Cd2Mg3ZnO6 (P1) / MACE-MPA-0 (machine-learned potential) / mean atomic volume 13.7 Å³/atom
GaAlBaO4 (#1) / PBEsol / mean atomic volume 15.2 Å³/atom
ordered Ba0.5Ca0.5As (#187), [1-100] axis strained uniaxially by -1% / r2SCAN / mean atomic volume 31.4 Å³/atom
CdZn3S3Te (P3m1), at 1 GPa / HSE06 / mean atomic volume 23.1 Å³/atom
chalcopyrite silver aluminium telluride, [110] axis strained uniaxially by +1.6% / PBEsol / mean atomic volume 30.0 Å³/atom; vs measured: unstrained AgAlTe2 (I-42d): volume = 29.31 Å³/atom (diffraction)
MgScTiCSn (#47) / HSE03 / mean atomic volume 16.7 Å³/atom
Ag2SiSe3 (#15) / PBEsol / mean atomic volume 24.3 Å³/atom
ordered GaSb0.5P0.5 (#115) / LDA / mean atomic volume 23.6 Å³/atom